Calculated properties

SevenNet-l3i5 (machine-learned potential) gives cubic zirconium(IV) oxide (Fm-3m) a G$_{VRH}$ of 93.41 GPa, a Young's modulus E in the Hill approximation of 247.1 GPa, a total-energy difference E − E_P21/c of 69.89 meV atom⁻¹, a polycrystalline Poisson's ratio ν (Hill average) of 0.323, a speed of sound (longitudinal, polycrystalline) of 7.712 km s⁻¹ and a polycrystalline transverse sound velocity of 3.947 km s⁻¹. As measured, it has a Young's modulus of 200 GPa (cubic, ceramic, 293 K) and a Poisson's ratio of 0.31 (cubic, 298 K). As measured, ZrO2 (monoclinic, P21/c) has a shear modulus of 96.3 GPa (polycrystal, 298 K). As measured, ZrO2 (phase not stated) has a longitudinal speed of sound of 7020 m/s (ceramic, sample density 5.70 g/cm3) and a transverse speed of sound of 3660 m/s (ceramic, sample density 5.70 g/cm3). PBEsol predicts that ordered In0.5Ga0.25Al0.25As (Cm) has a formation energy from the elements of -0.27 eV/atom. WC+SOC gives LiAgCl2 (P3m1) an effective mass of electrons of 0.41 m₀. r2SCAN predicts that BaFe2Ga2O7 (C2/c) has a largest on-site spin moment of 3.950 μB. MACE-MPA-0 (machine-learned potential) gives ZrNbBa$_{2}$O$_{6}$ (P4/mmm) a bulk modulus B$_{0}$ of 151 GPa. PBEsol predicts that W6C5 (C2/m) has a mean density of states in a window of roughly ±0.4 eV centred on E$_{F}$ of 0.341 states/eV per atom. LDA predicts that rock salt yttrium(III) phosphide (Fm-3m) has a mean density of states in a window of roughly ±0.2 eV centred on E$_{F}$ of 0.120 states/eV per atom. HSE03 predicts that GeSi$_{2}$O$_{6}$ (C222) (at 4 GPa) has a theoretical smallest direct gap of 6.098 eV. RPBE+D3 predicts that ZnHg$_{2}$Te$_{3}$ (C2) has a hole effective mass m$_{h}$* harmonically averaged over directions of 0.519 m₀. LDA predicts that NbFeSe$_{4}$ (P-6m2) (remark: doubtful: it includes the strain energy of another functional's geometry) has a formation energy from the elements of -0.56 eV/atom. r2SCAN gives rutile-type nickelous fluoride a formation energy from the elements of -2.26 eV/atom. Measurements on it find a formation enthalpy of -667 kJ/mol (298 K). PBE predicts that ZnTe (zinc telluride) (F-43m) has a bulk modulus B$_{0}$ of 45 GPa. As measured, it has a bulk modulus of 51 GPa. RPBE predicts that a sheet of SbInSeTe2 (remark: doubtful) has an electron affinity (EA) of 4.08 eV. rSCAN predicts that HfSiC$_{2}$ (R3m) (remark: doubtful) has a hole effective mass m$_{h}$* harmonically averaged over directions of 1.124 m₀. PBEsol gives AlIn2GaO6 (R3) a formation energy from the elements of -2.05 eV/atom. Stillinger-Weber (force field) gives Zn2SeTe (P1) a volume per atom of 25.6 A^3/atom. r2SCAN predicts that In4GaAlN6 (P3m1) has a volume per atom of 14.0 A^3/atom. PBEsol gives Zn$_{3}$PbMg$_{2}$Te$_{6}$ (P3m1) a hole effective mass m$_{h}$* harmonically averaged over directions of 0.498 m₀. LDA gives Ni (nickel) (I4/mmm) (at 2 GPa) a theoretical band gap E$_{g}$ of 0.00 eV. As measured, Ni (phase not stated) at ambient pressure has a band gap of 0 eV (a metal, no gap). PBE gives Y3TaO7 (Cmcm) (-2% biaxial strain in the (001) plane) (remark: doubtful) an effective mass of electrons of 1.66 m₀. PBE gives scheelite-type potassium tetraoxotechnetate(VII) (I4$_{1}$/a) a theoretical smallest direct gap of 3.427 eV. PBE gives Al$_{2}$Ga$_{5}$InP$_{8}$ (Cm) a hole effective mass m$_{h}$* harmonically averaged over directions of 0.295 m₀. PBEsol gives ε-cobalt monosilicide (+2.4% biaxial strain in the (001) plane) a strain energy E$_{s}$ of 15.50 meV atom⁻¹ and a mean biaxial stress (tension positive) of 9.499 GPa. PBE predicts that Co$_{4}$PrB$_{4}$ (P4$_{2}$/n) has a unit-cell edge length a of 7.083 Å and a unit-cell edge length c of 3.793 Å. Measurements on it find a = 7.085, c = 3.815 Å (298 K).